First-principles data

At the rev-vdW-DF2 level, hexagonal MoS4V (P-6m2, #187) shows a magnetization M of 0.12 μB per atom.
According to DFT-PBEsol, tetragonal CoFeMn2 (P4/mmm, #123) (+2% uniaxial strain along [001]) has a magnetization M of 1.75 μB per atom.
At the DFT (r2SCAN) level, rhombohedral NiO3Ti (R3c, #161) shows a magnetization M of 0.00 μB per atom. As measured, NiO3Ti (R-3) has a saturation moment per atom of 0.446 μB (in a saturating field, 1.5 K, pulsed-field magnetisation).
At the LAK level, tetragonal FeRuV2 (P4/mmm, #123) (+0.8% biaxial strain in the (100) plane) (remark: doubtful) shows a magnetization M of 0.22 μB per atom.
According to HSEsol, MgNiO2 (C2/m) (remark: not the ground state) has a magnetization M of 0.00 μB per atom.
According to DFT-PBEsol, tetragonal ScVZn2 (P4/mmm, #123) (+2.4% shear strain between [100] and [001]) has a magnetization M of 0.39 μB per atom.
At the WC level, LiMgPdSn-type CoFeRuSi shows a magnetization M of 1.15 μB per atom. In the lab, it shows a saturation moment per atom of 1.2 μB (5 K, isothermal magnetisation).
According to DFT (LDA), tetragonal Mn2SSe (P4mm, #99) (+0.5% biaxial strain in the (001) plane) has a magnetization M of 0.00 μB per atom.
According to DFT (LDA), Pb2TiMnO6 (P4/mmm) (-2.4% uniaxial strain along [110]) has a magnetization M of 0.30 μB per atom.
According to PBE+U, orthorhombic Fe5GdGe7 (Imm2, #44) has a magnetization M of 0.03 μB per atom.
According to DFT-PBEsol, tetragonal FePt (P4/mmm, #123) (on the lattice of MnFe) has a magnetization M of 0.00 μB per atom. When unstrained Fe0.5Pt0.5 (alloy, Fm-3m) is measured, the saturation moment per atom is 1.48 μB (4.2 K, magnetization).
According to revPBE, Fe2AuGa (P4/mmm) has a magnetization M of 1.28 μB per atom.
According to WC, AgFeO2 (R-3m) (+4.5% uniaxial strain along [1-100], other dimensions held) has a magnetization M of 0.26 μB per atom.
At the DFT (r2SCAN) level, trigonal CrN3Ti2 (P-3m1, #164) (on the lattice of Ti2MoN3) shows a magnetization M of 0.41 μB per atom.
At the DFT-PBEsol level, tetragonal O6RuSnSr2 (P4/mmm, #123) (remark: doubtful) shows a magnetization M of 0.13 μB per atom.
At the DFT (r2SCAN) level, NbMnC (I-4m2) shows a magnetization M of 0.87 μB per atom.
At the DFT (r2SCAN) level, Sr4Ni2O7 (Cmce) shows a magnetization M of 0.15 μB per atom.
According to revPBE, cubic Cl6Cs2PbV (Fm-3m, #225) has a magnetization M of 0.30 μB per atom.
At the DFT (r2SCAN) level, Ni3SnTeO8 (Fdd2) shows a magnetization M of 0.15 μB per atom.
According to DFT-PBE, tetragonal CoMnNi3Pd3 (P-4m2, #115) has a magnetization M of 1.06 μB per atom.
At the DFT (LDA) level, rhombohedral CoRh (R-3m, #166) shows a magnetization M of 0.75 μB per atom.
At the DFT (r2SCAN) level, Li2MnCr3O8 (P63mc) (on the lattice of Li2MnV3O8) shows a magnetization M of 0.79 μB per atom.
According to PBEsol+U, CsNiCl3 (P63/mmc) (+1.2% uniaxial strain along [0001]) has a magnetization M of 0.40 μB per atom.
At the DFT-PBEsol level, CoPb (Pm-3m) (on the lattice of CoSn) shows a magnetization M of 0.29 μB per atom.
According to DFT (LDA), tetragonal NbO4Ti (I-4m2, #119) has a magnetization M of 0.00 μB per atom.
At the PBE+U level, orthorhombic Al2InMn3O9 (Cmc21, #36) shows a magnetization M of 0.00 μB per atom.
At the WC level, tetragonal Fe2PtRu (P4/mmm, #123) (+1.6% uniaxial strain along [110]) shows a magnetization M of 0.00 μB per atom.
At the revTPSS level, spinel CdCr2S4 (Fd-3m, #227) shows a magnetization M of 0.86 μB per atom. In the lab, it shows a saturation moment per atom of 0.843 μB (spinel).
At the PBE+U level, cubic Mn3O12Sn4Sr (Im-3, #204) shows a magnetization M of 0.25 μB per atom.
According to DFT-PBE, Co2Pt2GaGe (P-6m2) (on the lattice of Co2Pt2SiGe) has a magnetization M of 0.30 μB per atom.
At the DFT-PBE level, monoclinic CrLi2O4V (C2/m, #12) (+3% uniaxial strain along [001]) shows a magnetization M of 0.00 μB per atom.
At the LDA+U level, layered Li2MnO3 (C2/m, #12) (at 12 GPa) shows a magnetization M of 0.00 μB per atom.